Calculated properties

Q: What does GGA-PBE give for InScSi2O7 (space group #5)?
A: The mean electron effective mass is 0.55 m_e.

Task: estimate the GFN1-xTB (tight binding) result for Si3C5 (space group #215) (ε_biax = -1.5% in the (001) plane) (remark: without LO-TO splitting).
Answer: highest zone-center phonon frequency 849 cm-1

Q: What does PBE+D3(BJ) give for MoVSe2Te2 (space group #156) (with the lattice vectors of TaMoSe2Te2)?
A: The net magnetic moment is 0.1 μB/atom.

Task: estimate the GGA-PBEsol result for Al4ZnMgO8 (space group #216).
Answer: formation energy -2.9 eV/atom

Task: estimate the PET-OMat-S+D3(BJ) (machine-learned potential) result for WMo3S8 (space group #44).
Answer: volume 18 Å³/atom

Task: estimate the vdW-DF-C09 result for V3IrO8 (space group #12).
Answer: net magnetic moment 0.1 μB/atom

Task: estimate the GGA-PBEsol result for Mn2NdSi2 (space group #139) (+1% uniaxial deformation along [001]).
Answer: volume 16 Å³/atom
When unstrained Mn2NdSi2 (I4/mmm) is measured, the volume is 16.99 Å³/atom (diffraction).

Q: What does LAK give for Zr2Hf3C2N3 (space group #8) (+3% (100) biaxial strain, out-of-plane dimension fixed)?
A: The density of states within about 0.2 eV of the Fermi level is 0.238 states/eV per atom.

Task: estimate the GGA-PBE result for Fe6ZrSi6 (space group #191) (remark: not the ground state).
Answer: density 6.105 g/cm³, mean distance to the nearest neighbour 2.423 Å, lattice constant a 4.901 Å, lattice constant c 7.778 Å and mean distance from the Zr site to its 20 nearest neighbours 2.996 Å

Q: What does MEAM (force field) give for Pd3Co5 (space group #6) (ε_biax = +0.5% in the (100) plane)?
A: The volume is 13 Å³/atom.

Q: What does r2SCAN+D3(BJ) give for α-Bi2SeO5 (space group #39) (ε_biax = -1.5% in the (100) plane)?
A: The hole mass (harmonic mean over directions) is 1.804 m_e, the energy relative to the unstrained cell is 2.841 meV/atom and the mean in-plane stress, positive in tension is -1.710 GPa.

Task: estimate the B3LYP result for YAgCs2Br6 (space group #123) (P4/mmm chemical order, 67% hetero-pairs) (remark: doubtful: it includes the strain energy of another functional's geometry).
Answer: energy relative to the Fm-3m order 32.18 meV/atom

Task: estimate the r²SCAN result for WTiGe (space group #189).
Answer: density of states within about 0.2 eV of the Fermi level 0.788 states/eV per atom

Task: estimate the PET-OMat-S (machine-learned potential) result for BiMgCeSb (space group #129).
Answer: volume 28 Å³/atom

Q: What does mBJ give for Ag4ScKO4 (space group #119) (at 20 GPa)?
A: The mean electron effective mass is 0.55 m_e.

Q: What does r²SCAN give for ScInN2 (space group #122)?
A: The theoretical band gap is 2.3 eV.

Task: estimate the PBE0 result for TiSrO3 (space group #194) (ε_biax = +2.4% in the (0001) plane).
Answer: theoretical smallest direct gap 3.952 eV
Measurements on unstrained TiSrO3 (cubic perovskite, Pm-3m) find a smallest direct gap of 3.75 eV (Γ-Γ).

Q: What does GGA-PBE give for FeZr6Te2 (space group #189) (+1.5% uniaxial deformation along [1-100])?
A: The density of states within about 0.2 eV of the Fermi level is 0.802 states/eV per atom.

Task: estimate the revTPSS result for SnGeSi2O8 (space group #156).
Answer: hole mass (harmonic mean over directions) 2.175 m_e

Q: What does PBE+D3(BJ) give for 3R-WSe2 (at 2 GPa)?
A: The change in volume is -3.399 %.

Q: What does revPBE give for gahnite (Al2ZnO4)?
A: The volume is 10 Å³/atom.
In experiments on Al2ZnO4 (Fd-3m), the volume is 9.44 Å³/atom (diffraction).

Q: What does LAK give for karrooite (MgTi2O5) (space group Cmcm)?
A: The theoretical smallest direct gap is 3.364 eV.
Experiment gives it a band gap of 3.6 eV (298 K).

Task: estimate the GGA-PBE result for TaMo2N3 (space group #164) (at 1.5 GPa).
Answer: density of states within about 0.2 eV of the Fermi level 0.561 states/eV per atom

Q: What does rSCAN give for TaMoS4 (space group P-6m2) (-1.5% biaxial strain in the (0001) plane)?
A: The density of states within about 0.2 eV of the Fermi level is 0.375 states/eV per atom.